According to PET-MAD-S 1.6 (machine-learned potential), In₂CuSn (P2₁/m, no. 11) (remark: without LO-TO splitting) has a highest optical phonon frequency at Γ of 182 1/cm.
At the DFT (PBEsol) level, GaAl₃O₆ (R3, no. 146) (uniaxial strain ∥ [11-20]: +2%) shows a lattice parameter a of 4.835 angstrom, a lattice constant c of 13.07 angstrom, a density of 4.585 g/cm^3, a mean nearest-neighbor separation of 1.875 angstrom, a smallest first-neighbour distance of gallium of 1.909 angstrom and a distance from Ga to its farthest first-shell neighbor of 2.124 angstrom.
According to HSEsol, an ultrathin sheet of Pb₂SSe (uniaxial ε = +4% along the shortest lattice translation) (remark: doubtful) has an ionisation energy of 4.67 eV.
At the DFT (PBE) level, CsLiPb₂Cl₆ (P4/mmm, no. 123) shows a conduction-band effective mass of 0.33 m0.
At the DFT (PBE) level, SmLa (P4/mmm, no. 123) shows a near-Fermi-level density of states (DOS, window half-width ≈ 0.2 eV) of 4.173 states/eV per atom, an average band velocity magnitude at E_F of 1.367 10⁵ m/s, a spin polarisation in the vicinity of the Fermi level of 68.11 % and a highest spin moment of any atom of 5.739 Bohr magnetons.
At the PBE+SOC level, In₅Sn (R32, no. 155) ((0001)-plane biaxial strain: +2%, cell clamped out of plane) shows an average in-plane stress (tensile positive) of 1.302 GPa.
According to DFT (LDA), hcp Ag (P63/mmc) (remark: without LO-TO splitting) has a highest optical phonon frequency at Γ of 188 1/cm.
At the DFT (PBEsol) level, MoCuAl (Imma) (at 12 GPa) shows a near-Fermi-level density of states (DOS, window half-width ≈ 0.2 eV) of 0.713 states/eV per atom.
According to rigid-ion Morse (force field), Ba₂TiSnO₆ (P4/mmm, no. 123) has a mean atomic volume of 13.4 Å^3/atom.
According to DFT (PBEsol), SnTiO₄ (F-43m, no. 216) has a static k value of 4.8.
At the DFT (PBEsol) level, Rb₂AgTaS₄ (Fddd, no. 70) (remark: doubtful: it includes the strain energy of another functional's geometry) shows a heat of formation of -1.04 eV/atom.
At the SevenNet-0 (machine-learned potential) level, BaSnO₂ (R3m, no. 160) shows a heat of formation of -1.84 eV/atom.
According to DFT (r2SCAN), Co₂Cu₂Al (Imm2, no. 44) has a net magnetization of 0.61 μ_B/atom.
At the DFT (PBEsol) level, Mg₂GeSiO₆ (R3, no. 146) (biaxially strained by +1% in the (0001) plane) shows an out-of-plane strain normal to (0001) of -0.500 %.
According to DFT (PBE), Ba₃Sr₃Pb₂S₂ (P-4m2, no. 115) has a mean atomic volume of 40.9 Å^3/atom.
According to EAM (force field), FeCo9 (Amm2) (-3% uniaxial strain along [010], other dimensions held) has an energy difference ΔE with respect to the unstrained lattice of 8.743 meV atom⁻¹ and a uniaxial stress (+ tensile, − compressive) of -9.114 GPa.
Experimentally, MgO (rock-salt, Fm-3m) has a band gap of 7.8 eV (approximate). According to GW (G₀W₀@PBE), MgO (F-43m) has a theoretical lowest direct band-gap energy E_dir of 5.819 eV.
At the MACE-MPA-0+D3(BJ) (machine-learned potential) level, an ultrathin sheet of GaTe (gallium monotelluride) (both in-plane lattice constants changed by +1.5%) shows a wavenumber of the lowest-lying optical phonon at the Brillouin zone centre (negative if imaginary) of 44.48 1/cm.
At the LAK level, Al₄PAs₂Sb (Pm, no. 6) (uniaxial strain ∥ [001]: +2.4%) shows a conduction-band effective mass of 0.32 m0.
In experiments on SiO2 (P3221), the volume is 12.56 Å³/atom (diffraction). At the WC level, SiO₂ (silicon(IV) oxide) (I4₁/amd, no. 141) shows a mean atomic volume of 8.7 Å^3/atom.
At the DFT (r2SCAN) level, WC-type molybdenum mononitride (biaxially strained by +1.5% in the (0001) plane) shows a near-Fermi-level density of states (DOS, window half-width ≈ 0.2 eV) of 0.535 states/eV per atom and an average band velocity magnitude at E_F of 6.292 10⁵ m/s.
According to LAK, SnSi₅ (I-4m2, no. 119) (remark: doubtful: it includes the strain energy of another functional's geometry) has a heat of formation of 0.13 eV/atom.
According to rVV10, ScGe₂SbTe₅ (P3m1, no. 156) has a theoretical band gap of 0.36 eV.
At the DFT (PBE) level, Al₂PAs (P3m1, no. 156) (+3% [0001] uniaxial strain, lateral dimensions fixed) shows an orientationally averaged effective hole mass (harmonic average) of 0.349 m0.